Calculated properties

MACE-MPA-0 (machine-learned potential) predicts that orthorhombic CoNiSi [Pnma, #62] (at 10 gigapascals) has a volume per atom of 10.2 Å³ per atom. MACE-MPA-0 (machine-learned potential) gives orthorhombic Mn2Ni4PdPt [Pmm2, #25] a volume per atom of 12.8 Å³ per atom. rev-vdW-DF2 predicts that triclinic C4H5N3Se [P-1, #2] has a volume per atom of 11.1 Å³ per atom. PET-MAD-S 1.6 (machine-learned potential) gives monoclinic F4HNa5 [C2/m, #12] a volume per atom of 12.3 Å³ per atom. DFT-r2SCAN gives tetragonal CuMg2 [P4/mmm, #123] a volume per atom of 19.8 Å³ per atom. When CuMg2 (Fddd) is measured, the volume is 18.22 Å³/atom (diffraction). DFT-PBEsol gives Ta3Fe2Cu [P4/mmm] a volume per atom of 14.2 Å³ per atom. rVV10 gives triclinic BrCuI3Sc [P1, #1] a volume per atom of 36.0 Å³ per atom. MACE-MPA-0 (machine-learned potential) gives PdSnBiSb [Pm] (remark: doubtful: it relaxed to a cell whose proportions differ from the given one's by over 8%) a volume per atom of 32.5 Å³ per atom. PET-OMat-S (machine-learned potential) predicts that tetragonal CrFe5Tl2 [I4/mmm, #139] has a volume per atom of 14.8 Å³ per atom. HSE06+D3 predicts that orthorhombic Cl8F3HLa4 [Imm2, #44] has a volume per atom of 24.2 Å³ per atom. DFT-r2SCAN gives rhombohedral ordered Rb0.5K0.5ClF6 [R-3, #148] ((11-20) in-plane biaxial strain of +1%) a volume per atom of 14.6 Å³ per atom. PBEsol+D3 gives hexagonal Li2S [P63/mmc, #194] a volume per atom of 15.1 Å³ per atom. As measured, Li2S (Fm-3m) has a volume of 15.62 Å³/atom (diffraction). SevenNet-0+D3(BJ) (machine-learned potential) gives hexagonal As2O7Sn [P63/m, #176] a volume per atom of 15.5 Å³ per atom. DFT-PBEsol predicts that delafossite CoO2Pt (+3% uniaxial strain parallel to [0001]) has a volume per atom of 10.2 Å³ per atom. DFT-r2SCAN predicts that 2H-CuO2Sc (-0.75% uniaxial strain parallel to [0001]) has a volume per atom of 12.8 Å³ per atom. As measured, unstrained CuO2Sc (P63/mmc) has a volume of 12.79 Å³/atom (300 K, diffraction). LAK gives tetragonal NbPd [P4/mmm, #123] a volume per atom of 17.0 Å³ per atom.